{"compound": "C14H12N2O4", "space_group": "P-1", "system": "at 1.5 GPa", "method": "r2SCAN+D3(BJ)", "remark": "doubtful: two programs disagree under rVV10", "lattice constant a [Å]": 3.680, "longest H bond length in the first coordination shell [Å]": 1.083, "experiment": "C14H12N2O4 (P-1): a = 3.804, b = 8.874, c = 9.876 Å (single crystal, 150 K, single-crystal diffraction, on the paper's own axes)"}
{"compound": "trigonal TlMgSbBr6", "space_group": "P312", "system": "under an applied pressure of 0.5 GPa", "method": "HSE", "lattice constant a [Å]": 7.080, "c-axis length [Å]": 7.215, "D_calc [g/cm3]": 4.399, "average nearest-neighbor distance ⟨d_NN⟩ [Å]": 2.762, "shortest bond length from Sb to its first coordination sphere [Å]": 2.800, "longest Sb bond length in the first coordination shell [Å]": 2.800}
{"compound": "Sc3TiSn2N2", "space_group": "P3m1", "system": "+0.8% biaxial strain in the (0001) plane", "method": "r²SCAN", "lattice constant a [Å]": 3.272, "c-axis length [Å]": 14.17, "D_calc [g/cm3]": 5.664, "average nearest-neighbor distance ⟨d_NN⟩ [Å]": 2.409, "shortest bond length from N to its first coordination sphere [Å]": 2.166, "longest N bond length in the first coordination shell [Å]": 2.235}
{"compound": "orthorhombic MoRu2Al6", "space_group": "Fmmm", "system": "(001) biaxial strain, ε = +0.5%", "method": "r²SCAN", "lattice constant a [Å]": 4.507, "lattice parameter b [Å]": 8.498, "c-axis length [Å]": 13.44, "D_calc [g/cm3]": 5.937, "average nearest-neighbor distance ⟨d_NN⟩ [Å]": 2.580, "shortest bond length from Mo to its first coordination sphere [Å]": 2.630}
{"compound": "orthorhombic SeO2 (selenium(IV) oxide)", "space_group": "Pmc2_1", "method": "HSE06+D3", "lattice constant a [Å]": 5.071, "lattice parameter b [Å]": 4.502, "c-axis length [Å]": 7.803, "D_calc [g/cm3]": 4.138, "average nearest-neighbor distance ⟨d_NN⟩ [Å]": 1.676, "longest O bond length in the first coordination shell [Å]": 1.791, "experiment": "SeO2 (downeyite, P42/mbc): density 4.161 g/cm³ (X-ray)"}
{"compound": "orthorhombic GaAlPAs", "space_group": "Pmm2", "system": "under an applied pressure of 3 GPa", "method": "GGA-PBEsol", "lattice constant a [Å]": 3.886, "lattice parameter b [Å]": 3.889, "c-axis length [Å]": 5.493, "D_calc [g/cm3]": 4.052, "average nearest-neighbor distance ⟨d_NN⟩ [Å]": 2.365, "shortest bond length from Ga to its first coordination sphere [Å]": 2.351}
{"compound": "Sc3Ru2Ga", "space_group": "P4/mmm", "system": "-1% biaxial strain in the (001) plane", "method": "r²SCAN", "lattice constant a [Å]": 3.226, "c-axis length [Å]": 9.777, "D_calc [g/cm3]": 6.636, "average nearest-neighbor distance ⟨d_NN⟩ [Å]": 2.760, "shortest bond length from Sc to its first coordination sphere [Å]": 2.715, "longest Sc bond length in the first coordination shell [Å]": 3.587}
{"compound": "monoclinic PbSO3 (lead(II) sulfite)", "space_group": "P2_1/m", "method": "r²SCAN", "lattice constant a [Å]": 4.506, "lattice parameter b [Å]": 5.341, "c-axis length [Å]": 6.353, "D_calc [g/cm3]": 6.490, "average nearest-neighbor distance ⟨d_NN⟩ [Å]": 1.742, "conventional unit-cell parameter β [degrees]": 106.0, "experiment": "a = 4.542, b = 5.333, c = 6.413 Å (single crystal, X-ray diffraction, on the paper's own axes), density 6.4 g/cm³ (scotlandite, monoclinic, calculated from X-ray cell)"}